{"formula": "C5Hf2NbTi2", "sg": "Imm2", "xc": "GGA-PBEsol", "volume [A^3/atom]": 11.1}
{"formula": "orthorhombic lead(II) oxide", "xc": "PBE+D3(BJ)", "volume [A^3/atom]": 19.4, "expt.": "volume = 19.08 Å³/atom (diffraction)"}
{"formula": "cesium hexafluorosilicate", "sg": "Fm-3m", "xc": "GGA-PBEsol", "volume [A^3/atom]": 19.2, "expt.": "volume = 19.52 Å³/atom (diffraction)"}
{"formula": "CdP4Sb2Zn2", "sg": "P-42m", "xc": "SevenNet-0 (machine-learned potential)", "volume [A^3/atom]": 24.3}